{"formula": "β-MnO2", "sg": "No. 136", "case": "double counting: following, kelvin: 600", "lab value": "MnO2 (pyrolusite, P42/mnm): band gap = 0.25 eV", "xc": "PBEsol+DMFT at 600 K, paramagnetic", "Eg (DMFT, paramagnetic) [eV]": 1.6, "largest screened local moment along one axis from paramagnetic DMFT [μB]": 2.9, "largest single-axis instantaneous local moment from dynamical mean-field theory [μB]": 3.12}
{"formula": "alpha-Sr2CrO4", "sg": "No. 139", "case": "double counting: following, kelvin: 600", "lab value": "Sr2CrO4 (I4/mmm): band gap = 0.3 eV (film, in-plane optical conductivity)", "xc": "PBEsol+DMFT at 600 K, paramagnetic", "Eg (DMFT, paramagnetic) [eV]": 0.0, "DMFT mass renormalization": 4.0, "Sommerfeld constant per formula unit calculated within DMFT [mJ/(mol K²)]": 103.7, "largest screened local moment along one axis from paramagnetic DMFT [μB]": 1.9, "largest single-axis instantaneous local moment from dynamical mean-field theory [μB]": 2.32}
{"formula": "KNiCrF6", "sg": "No. 216", "case": "double counting: following, kelvin: 600", "xc": "PBEsol+DMFT at 600 K, paramagnetic", "Eg (DMFT, paramagnetic) [eV]": 4.5, "largest screened local moment along one axis from paramagnetic DMFT [μB]": 2.9, "largest single-axis instantaneous local moment from dynamical mean-field theory [μB]": 3.02}
{"formula": "Ba2MnO4F2·H2O", "sg": "No. 113", "case": "u: 11.0, double counting: following, kelvin: 600", "xc": "PBEsol+DMFT at 600 K with U = 11 eV, paramagnetic", "Eg (DMFT, paramagnetic) [eV]": 0.0, "largest screened local moment along one axis from paramagnetic DMFT [μB]": 1.0, "largest single-axis instantaneous local moment from dynamical mean-field theory [μB]": 1.92}
{"formula": "MnPdP", "sg": "P4/nmm", "case": "double counting: fixed, kelvin: 600", "xc": "PBEsol+DMFT at 600 K with a fixed double counting, paramagnetic", "Eg (DMFT, paramagnetic) [eV]": 0.0, "largest screened local moment along one axis from paramagnetic DMFT [μB]": 1.7, "largest single-axis instantaneous local moment from dynamical mean-field theory [μB]": 2.45}